Calculated properties

When monoclinic ordered Hf0.5Zr0.5N [No. 12] (C2/m order with 50% unlike pairs) is calculated with WC (remark: doubtful: it includes the strain energy of another functional's geometry), the ΔHf is -1.93 eV per atom.
When trigonal GeSSe [No. 156] is calculated with PET-MAD-S 1.6+D3(BJ) (machine-learned potential), the shear modulus (VRH average) is 19.74 GPa, the isotropic Young's modulus in the Voigt–Reuss–Hill (VRH) scheme is 50.73 GPa, the C11 is 129.1 GPa, the C12 is 55.18 GPa, the C13 is 12.76 GPa and the C33 is 32.29 GPa.
When monoclinic Lu2O7Si2 [No. 12] (+3% biaxial strain in the (001) plane) is calculated with DFT-PBE, the longest Si bond length in the first coordination shell is 1.654 Å and the perpendicular strain ε⊥ along the (001) normal is -3.165 %.
We ran DFT-PBEsol on GdGa2AlO6 [Cm] (remark: doubtful) and found that its hole conductivity effective mass (directional harmonic mean) is 1.681 m_e.
We ran DFT (LDA) on orthorhombic Cd2SeTe2Zn [No. 44] (+1% biaxial strain in the (100) plane) and found that its cell volume per atom is 29.7 Å³/atom.
When rhombohedral ordered HgS0.2Se0.8 [No. 160] (+2% uniaxial strain along [0001], other dimensions held) is calculated with DFT-r2SCAN, the E_strained − E_unstrained is 2.774 meV/atom and the uniaxial stress σ (positive in tension) is 1.570 GPa.
We ran GFN1-xTB (tight binding) on rhombohedral Al2As4BiGa3 [No. 160] and found that its cell volume per atom is 25.6 Å³/atom.
When RbF (Fm-3m) is measured, the highest zone-centre phonon is 156 cm⁻¹ (far-infrared reflection). When RbF [P63/mmc] is calculated with DFT (LDA) (remark: without LO-TO splitting), the highest-frequency Γ mode without LO–TO splitting is 220 cm^-1.
When Rb2VMo3O12 [C2] is calculated with PBE+U, the ΔHf is -2.21 eV per atom.
We ran DFT-PBE on TiWO5 [I4mm] (at 20 GPa) and found that its cell volume per atom is 14.6 Å³/atom.
When hexagonal TiZn2 [No. 194] (-0.5% uniaxial strain along [11-20]) is calculated with DFT-PBE, the computed Eg is 0.00 eV.
We ran DFT (LDA) on a sheet of GeSb2S4 (+0.5% biaxial strain in its plane) (remark: doubtful) and found that its workfunction is 6.22 eV.
We ran PET-OMat-S (machine-learned potential) on monoclinic As5In6Sb [No. 8] and found that its shear modulus (VRH average) is 23.46 GPa, its isotropic Young's modulus in the Voigt–Reuss–Hill (VRH) scheme is 60.05 GPa, its Poisson's ratio νH in the Hill approximation is 0.280, its HV (empirical estimate) is 3.543 GPa, its isotropic aggregate VP is 3.794 km s⁻¹ and its aggregate shear-wave velocity VS is 2.099 km s⁻¹.
We ran GFN1-xTB (tight binding) on monoclinic ordered Ge0.125Si0.875 [No. 6] (+1.5% shear strain between [010] and [100]) and found that its E_strained − E_unstrained is 0.526 meV/atom and its shearing stress is 0.499 GPa.
When tetragonal Ni3Ru3ScZr [No. 115] (at 7.5 GPa) is calculated with DFT-PBEsol, the volume change is -3.357 %.
Measurements on unstrained CdCl3Cs (Pm-3m) find a volume of 28.12 Å³/atom (diffraction). When cubic CdCl3Cs (-1.5% biaxial strain in the (001) plane) is calculated with DFT-PBEsol, the cell volume per atom is 27.8 Å³/atom.
We ran SevenNet-l3i5 (machine-learned potential) on PbTi2SnS6 [P4/mmm] (remark: without LO-TO splitting) and found that its highest-frequency Γ mode without LO–TO splitting is 406 cm^-1.
When hexagonal ordered InGa0.5Al0.5O3 [No. 187] is calculated with DFT-PBEsol (remark: doubtful), the hole conductivity effective mass (directional harmonic mean) is 1.820 m_e.
When maricite NaMnPO4 [Pnma] (-1.5% biaxial strain in the (100) plane, other dimensions held) is calculated with DFT-r2SCAN (remark: not the ground state; doubtful), the hole conductivity effective mass (directional harmonic mean) is 5.663 m_e.
When hexagonal MoS4Sn [No. 187] is calculated with rev-vdW-DF2, the a-axis length is 3.386 Å, the unit cell dimension c is 12.08 Å, the ρ_calc is 4.747 g/cc, the average distance from each atom to its closest neighbor is 2.512 Å, the d_min(Sn–first shell) is 2.557 Å and the longest Sn bond length in the first coordination shell is 2.557 Å.
We ran DFT-PBEsol on trigonal Mo7N8Ru [No. 164] (-1.5% biaxial strain in the (0001) plane) and found that its a-axis length is 2.788 Å, its unit cell dimension c is 22.72 Å, its ρ_calc is 9.604 g/cc, its average distance from each atom to its closest neighbor is 2.125 Å, its d_min(Ru–first shell) is 2.195 Å and its longest Ru bond length in the first coordination shell is 2.195 Å.
When Ge2SSe [R-3m] (at 6 GPa) is calculated with PET-OMAD-S (machine-learned potential), the lowest ω_opt(Γ) (< 0 if imaginary) is 40.38 cm^-1.
We ran PET-MAD-S 1.6+D3(BJ) (machine-learned potential) on trigonal ordered SnS0.5Se1.5 [No. 164] (P-3m1 order with 12% unlike pairs) and found that its ΔHf is -0.47 eV per atom.
When monoclinic Ag3Cl5Cu2 [No. 12] (-3% biaxial strain in the (010) plane) is calculated with DFT (LDA), the computed lowest direct band-gap energy E_dir is 0.609 eV.